Simulation summary

## V$_3$(O$_2$)F$_{13}$ (P$\bar{1}$)
r2SCAN+U+rVV10 results
formation energy from the elements: -2.53 eV per atom

## Sr$_4$BiO$_7$ (P2$_1$)
r2SCAN results
density: 5.75 g cm⁻³
energy above the lowest-energy combination of other phases: 52 meV atom⁻¹
cohesive energy per atom: 4.78 eV per atom

## Cd4PTe2I (Pmn21)
r2SCAN+rVV10 results
formation energy from the elements: -0.42 eV per atom

## orthopyroxene zinc metasilicate
r2SCAN results
V/N: 11.1 A^3/atom
measured: volume 10.91 Å³/atom (diffraction)

## CoSbTe (Pca2$_1$)
r2SCAN results
shear modulus: 78 GPa
Young's modulus of elasticity: 186 GPa

## Ba2U3O11 (Cm)
r2SCAN+U results
V/N: 17.0 A^3/atom

## WB (P-6m2)
r2SCAN results
magnetization M: 0.00 μ_B/atom

## Ca$_4$Zn$_2$Te$_3$ (P$\bar{3}$m1)
r2SCAN results
current spin polarisation (positive for majority spin): 0.00 %
ω$_p$,min over all directions: 0.73 eV
plasma frequency maximized over polarization directions: 2.68 eV
electron mean free path–resistivity product λρ_0: 45.2 10⁻¹⁶ Ω m²
ρλ along the best axis: 32.0 10⁻¹⁶ Ω m²
product of bulk resistivity and mean free path along the least favourable axis: 260.7 10⁻¹⁶ Ω m²

## Be$_2$B$_2$O$_5$ (Pna2$_1$), temperature: 300
Boltzmann equation in r2SCAN results
r2SCAN direction-averaged lattice thermal conductivity κ$_L$ at room temperature: 81.0 W m⁻¹ K⁻¹
300 K lattice thermal conductivity (LTC) in the lowest-κ direction from r2SCAN Boltzmann transport calculations: 62.41 W m⁻¹ K⁻¹
ratio of maximum to minimum directional lattice thermal conductivity at room temperature from the Boltzmann transport equation with the r2SCAN functional: 1.59
⟨Γ/ω⟩ (phonon BTE, r2SCAN, 300 K): 0.26 %
r2SCAN BTE coherent share of κ$_{lat}$ at room temperature: 0.88 %

## Cu$_2$CdZnTe$_4$ (Pmn2$_1$)
r2SCAN results
shear modulus: 12 GPa
Young's modulus of elasticity: 32 GPa

## Na$_9$RhSi$_6$O$_{18}$ (Pc)
r2SCAN+rVV10 results
magnetization M: 0.00 μ_B/atom

## AlHg4Tl2Cl9 (#1)
HSEsol results
static dielectric constant κ: 12.6